Computed values

WC predicts that a (010) slab of LaYCo2 (Amm2) (10.0 Å thick layer) has a work function Φ of 2.5 eV.

PBEsol gives a (010) slab of Pt3Ni2Al (Cmmm) (11.6 Å thick layer) a N(E) within ~0.2 eV of E_F of 1.255 states/eV per atom, a spin polarization ratio near the Fermi energy of -49.06 % and a largest single-site spin moment (m_max) of 0.678 μ_B.

r2SCAN+rVV10 predicts that the neutral Cr vacancy (VCr) (next to 4 Cr and 8 Ni) in Cr3Ni5 (Cmmm) (Ni-rich case, periodic cell with 32 atoms) (remark: doubtful) has an energy of formation of 2.7 eV.

PBEsol gives Ca2MgAg3 (P-3m1) (remark: without LO-TO splitting) a maximum zone-center phonon frequency (no LO-TO splitting) of 216 cm-1.

HSE06 gives Si on the N site (SiN) (6-fold site) in wurtsalt ZnZrN2 (on 1 of 18 sublattice sites) a unit-cell edge length a of 3.317 Å, a cell length c of 5.288 Å, a ⟨d⟩ from the doped site to its 6 NNs of 2.514 Å and a ΔV_atom/V_atom of 2.903 %.

PET-OMat-S (machine-learned potential) gives HfTiMnRh (P4mm) a C44 of 57.44 GPa, a Poisson's ratio (Voigt–Reuss–Hill average) of 0.321, a polycrystalline P-wave velocity of 5.097 km s⁻¹, a S-wave velocity of the polycrystalline material of 2.616 km s⁻¹ and an elastic-constant Debye temperature T_D of 351.6 K.

LDA predicts that BaS3 (Aea2) has a computed min. direct gap of 0.819 eV. In the lab, BaS3 (P-421m) shows an optical gap of 2.6 eV (give or take 0.1, at room temperature, from a Tauc plot of transmittance, on a polycrystalline film).

MACE-MPA-0 (machine-learned potential) predicts that a neutral Ge-on-Pt antisite defect (GePt) in a sheet of Ge2PtS2Te2 (supercell size: 35 atoms, reference: pure elements) (remark: doubtful: it relaxed to a cell whose proportions differ from the given one's by over 8%) has an energy of formation of 1.2 eV.

r2SCAN predicts that Cl on the S site (ClS) (site 2 of 4) in SrB2S4 (Cc) (on 1 of 24 sublattice sites) has an energy of substitution of 1.4 eV.

HSE06 predicts that Fe on the Ni site (FeNi) in BaNiGa2 (Cmcm) (on 1 of 8 sublattice sites) has an energy of substitution of 1.1 eV.

r2SCAN+SOC predicts that a (100) slab of InGa2P2Sb (Imm2) (8.1 Å thick layer) has an EA of 3.9 eV.

r2SCAN predicts that Ag on the Au site (AgAu) in AuCu4Sn3 (Pmm2) (on 1 of 4 sublattice sites) has a N(E) within ~0.4 eV of E_F of 0.386 states/eV per atom.